First-principles data

We ran r2SCAN meta-GGA on Zr$_{2}$Ti$_{2}$NbN$_{5}$ in C2/m and found that its calculated band-gap energy is 0.00 eV.

We ran PBE+D3(BJ) on a sheet of CdZnCl4 in C2/m (2 layers) and found that its cleaving energy is 0.21 J m-2.

We ran HSE06@PBE on a carbon substitutional on nitrogen (C$_\text{N}$) (site 1 of 3) in SrSi$_{6}$N$_{8}$ in Imm2 (12.5% C) and found that its calculated widest gap in the density of states around E$_{F}$ is 1.821 eV, its calculated energy separation between the highest filled and lowest empty states is 1.656 eV, its total magnetic moment per cell is 1 μ_B and its maximum site-projected spin moment is 0.211 μ_B. Experiment gives undoped SrSi6N8 (Imm2) a band gap of 3.6 eV (powder, diffuse reflectance edge).

We ran AM05 on neutral interstitial carbon (C$_\text{i}$) in Ga$_{4}$C$_{3}$ in R$\bar{3}$m (28-atom cell, C-rich) (remark: doubtful: it includes the strain energy of another functional's geometry) and found that its formation energy is 4.05 eV.